Computed values

crystal; space group; system; method; remark; result; measured
L12 Ni3Pd; Pm-3m; -; SevenNet-l3i5 (machine-learned potential); -; bulk modulus 185 GPa; -
Au3Zn; Pm-3m; same cell size and shape as Au3Cd; optB88-vdW; -; computed band gap 0.0 eV; -
Ge7Se6Te; C2/m; at p = 4.5 GPa; r²SCAN; -; "lattice constant a 17.11 Å; lattice constant b 3.928 Å; lattice constant c 9.591 Å; density 6.166 g/cm³; mean distance to the nearest neighbour 2.743 Å; change in volume -6.509 %"; -
InGaO3; R32; -; HSE06@PBE; -; computed smallest direct gap 3.116 eV; InGaO3 (β-Ga2O3 type, C2/m): band gap = 3.3 eV (approximate)
Cd2AsCl; P3m1; -2.4% biaxial strain in the (0001) plane; PBE; -; mean in-plane stress, positive in tension -2.033 GPa; -
NaSbTe2; R-3m; +3.6% strain along the [0001] axis, no transverse cell relaxation; PBE+D3(BJ); -; computed smallest direct gap 1.101 eV; unstrained NaSbTe2 (alloy, Fm-3m): band gap = 0.47 eV
ZrHfO4; I-4m2; -; r2SCAN+rVV10; -; formation energy -3.9 eV/atom; -
beta-SnF2; P212121; -; PBE; doubtful: it includes the strain energy of another functional's geometry; formation energy -2.3 eV/atom; SnF2 (monoclinic, C2/c): formation enthalpy = -649 kJ/mol
Sn; Pm-3m; initial space group R-3m; LDA; -; volume 27 Å³/atom; Sn (I41/amd): volume = 27.05 Å³/atom (diffraction)
SnGeSSe; -; atomically thin sheet, under an in-plane biaxial strain of +4%; HSEsol; doubtful; electron affinity 3.7 eV; -
Pd2Pt2GeSi3; Pm; same cell size and shape as Ni2Pt2GeSi3; PBE; -; density of states within about 0.2 eV of the Fermi level 0.223 states/eV per atom; -
hexagonal close-packed Lu; -; -0.75% [0001] uniaxial strain; PBE; -; "lattice constant a 3.507 Å; lattice constant c 5.428 Å; density 10.05 g/cm³; mean distance to the nearest neighbour 3.386 Å; shortest distance from Lu to its first shell of neighbours 3.386 Å; longest distance from Lu to its first shell of neighbours 3.507 Å"; unstrained Lu (hcp, P63/mmc): a = 3.505, c = 5.549 Å (297 K), density = 9.84 g/cm³
In2TeSe; Cm; [001], [010] shear strain component = +1.12%; rev-vdW-DF2; -; "energy relative to the unstrained cell 0.242 meV/atom; shear stress 0.211 GPa"; -
Cu2NiSn; Pm; -1% [100] uniaxial strain; PBE; -; density of states within about 0.2 eV of the Fermi level 0.488 states/eV per atom; -
NaSnP; P63mc; -; PET-MAD-S 1.6 (machine-learned potential); -; volume 25 Å³/atom; -
HfNbRu2Mo4; P4/mmm; -; r²SCAN; -; formation energy 0.1 eV/atom; -